First-principles data

Crystal, Space group, Case, observed, Method, Remark, E_form [eV atom⁻¹]
Co4Au5, "I4/mmm, no. 139", ferromagnetic, -, PBEsol, -, 0.21
Hf5Al2C3, "R-3m, no. 166", -, -, vdW-DF-C09, -, -0.85
BaB2PbO6, "R-3, no. 148", -, -, HSE06, -, -2.24
ordered W0.5Mo0.5IrCo2, "Amm2, no. 38", -, -, SevenNet-0 (machine-learned potential), -, -0.17
TiAg, Imma, -, "TiAg (P4/nmm): formation enthalpy -3.199 kJ/mol, or -0.01658 eV/atom (powder, direct synthesis calorimetry)", HSE06, doubtful: it includes the strain energy of another functional's geometry, 0.16
Hf6CoTe2, P-62m, -, -, r²SCAN+rVV10, -, -0.50
AgAl2S3I, "Cm, no. 8", -, -, vdW-DF-C09, doubtful: it includes the strain energy of another functional's geometry, -0.95
Ta4RuAu, "P4/mmm, no. 123", -, -, SCAN, doubtful: it includes the strain energy of another functional's geometry, -0.12